{"compound": "InGaSe2", "space_group": "I222", "method": "PBEsol", "formation energy per atom [eV atom⁻¹]": -0.40}
{"compound": "Al4P3As", "space_group": "Cm", "method": "PBEsol", "formation energy per atom [eV atom⁻¹]": -0.54}
{"compound": "In5PAs4", "space_group": "I-4", "method": "r2SCAN+D3(BJ)-ATM", "formation energy per atom [eV atom⁻¹]": -0.37}
{"compound": "SnCSi6", "space_group": "P-42m", "method": "SevenNet-l3i5 (machine-learned potential)", "formation energy per atom [eV atom⁻¹]": 0.20}
{"compound": "rock-salt CuO", "method": "rev-vdW-DF2", "formation energy per atom [eV atom⁻¹]": -0.60, "measured": "CuO (monoclinic, C2/c): formation enthalpy -155.2 kJ/mol (298 K)"}
{"compound": "Na3AuCl4", "space_group": "I4/mmm", "method": "PET-OMat-S (machine-learned potential)", "formation energy per atom [eV atom⁻¹]": -1.45}
{"compound": "Li2Be2CTe", "space_group": "P4mm", "method": "PBE", "formation energy per atom [eV atom⁻¹]": -0.09}
{"compound": "La3TiAl2O9", "space_group": "Cmmm", "method": "WC", "formation energy per atom [eV atom⁻¹]": -3.42}
{"compound": "NbSi4C5", "space_group": "P3m1", "method": "PBE", "formation energy per atom [eV atom⁻¹]": -0.08}
{"compound": "Li2Mn2Si2O7", "space_group": "Ama2", "method": "PBE+U", "formation energy per atom [eV atom⁻¹]": -2.71}
{"compound": "CoCu3", "space_group": "Cmmm", "method": "PBE", "remark": "doubtful: it includes the strain energy of another functional's geometry", "formation energy per atom [eV atom⁻¹]": 0.13}
{"compound": "Cu2MgSi2O6", "space_group": "R-3", "method": "rSCAN", "remark": "doubtful: it includes the strain energy of another functional's geometry", "formation energy per atom [eV atom⁻¹]": -1.99}
{"compound": "GaAl3PSb2As", "space_group": "Pm", "method": "PBEsol", "formation energy per atom [eV atom⁻¹]": -0.26}
{"compound": "CaHfAu10", "space_group": "P6/mmm", "method": "vdW-DF2", "remark": "doubtful: it includes the strain energy of another functional's geometry", "formation energy per atom [eV atom⁻¹]": 0.09}
{"compound": "BaSrTi2O6", "space_group": "Amm2", "method": "PBE", "remark": "doubtful: it includes the strain energy of another functional's geometry", "formation energy per atom [eV atom⁻¹]": -3.08}
{"compound": "Ta2F", "space_group": "Fmmm", "method": "PBEsol", "formation energy per atom [eV atom⁻¹]": -0.81}
{"compound": "SnGeSi", "space_group": "P3m1", "method": "PET-OMAD-S (machine-learned potential)", "formation energy per atom [eV atom⁻¹]": 0.10}
{"compound": "HfWN2", "space_group": "P-6", "method": "PBE", "formation energy per atom [eV atom⁻¹]": -1.09}
{"compound": "TaWMoN3", "space_group": "P3m1", "method": "PBEsol", "formation energy per atom [eV atom⁻¹]": -0.71}
{"compound": "WSe3", "space_group": "Pm-3m", "method": "rev-vdW-DF2", "formation energy per atom [eV atom⁻¹]": 0.32}
{"compound": "Sc5AlN6", "space_group": "P4/mmm", "method": "PBE", "remark": "doubtful: it includes the strain energy of another functional's geometry", "formation energy per atom [eV atom⁻¹]": -1.73}
{"compound": "WTiO4", "space_group": "Pnc2", "method": "PBEsol", "formation energy per atom [eV atom⁻¹]": -2.46}
{"compound": "Sr4RhTaO8", "space_group": "C2/m", "method": "PBE", "remark": "doubtful: it includes the strain energy of another functional's geometry", "formation energy per atom [eV atom⁻¹]": -2.55}
{"compound": "Li2BaMgP2O8", "space_group": "P-3", "method": "revPBE+D3(BJ)", "remark": "doubtful: it includes the strain energy of another functional's geometry", "formation energy per atom [eV atom⁻¹]": -2.59}
{"compound": "FeCo2Ni", "space_group": "C2/m", "method": "PBEsol", "remark": "doubtful: it includes the strain energy of another functional's geometry", "formation energy per atom [eV atom⁻¹]": 0.03}
{"compound": "NbVWO8", "space_group": "Cm", "method": "r2SCAN", "remark": "doubtful: it includes the strain energy of another functional's geometry", "formation energy per atom [eV atom⁻¹]": -2.55}
{"compound": "tetragonal BaO2", "space_group": "I4/mmm", "method": "SCAN", "formation energy per atom [eV atom⁻¹]": -2.18, "measured": "formation enthalpy -629.7 kJ/mol (298 K)"}
{"compound": "GeSe", "space_group": "P63mc", "method": "LDA", "formation energy per atom [eV atom⁻¹]": -0.07, "measured": "GeSe (Pnma): formation enthalpy -50.3 kJ/mol (298.15 K)"}
{"compound": "Ge5Si3", "space_group": "P3m1", "method": "PET-OMat-S (machine-learned potential)", "formation energy per atom [eV atom⁻¹]": 0.02}
{"compound": "BaCuSnS4", "space_group": "I4mm", "method": "PBE+D3", "remark": "doubtful: it includes the strain energy of another functional's geometry", "formation energy per atom [eV atom⁻¹]": -0.56}
{"compound": "W2MoSi6", "space_group": "Fmmm", "method": "LDA", "remark": "doubtful: it includes the strain energy of another functional's geometry", "formation energy per atom [eV atom⁻¹]": -0.46}
{"compound": "GaSb", "space_group": "Pa-3", "method": "PBEsol", "formation energy per atom [eV atom⁻¹]": -0.04, "measured": "GaSb (F-43m): formation enthalpy -41.9 kJ/mol, or -0.217 eV per atom"}